Simulation summary

orthorhombic ClMnS2Sb (space group Pnma); SOGGA11 (remark: not the ground state); largest spin moment on one atom: 4.425 μB
trigonal BaLaP2Pd2(11-20) slab (space group P-3m1), 4.2 Å thick film; HSE06 (remark: doubtful: it includes the strain energy of another functional's geometry); surface energy: 1.03 J/m2
orthorhombic In2SSe(110) slab (space group Pmn2_1), 3.8 Å thick film; r2SCAN; surface energy: 0.25 J/m2
rhombohedral InSbSe2(10-10) slab (space group R-3m), 9.6 Å thick film; HSE06; electron affinity: 3.99 eV
V2CrS6 (space group C2/m), sheet, 2 layers; rVV10; work function: 5.75 eV
Lu2Si2O7 (space group P21/m), neutral O vacancy (site 3 of 5), 44-atom cell; PBEsol; calculated widest gap near the Fermi level: 4.213 eV; calculated gap between filled and empty levels: 4.213 eV; vs measured: undoped Lu2Si2O7 (C2/m): optical gap 7.15 eV (10 K, exciton peak in synchrotron VUV luminescence excitation)
Mg2IrZn2 (space group C2/c), (100) surface, 9.1 Å film; PBEsol; surface energy: 1.05 J/m2
rhombohedral CsLuTe2 (space group R-3m); r2SCAN+SOC (remark: doubtful: it includes the strain energy of another functional's geometry); formation energy: -1.57 eV/atom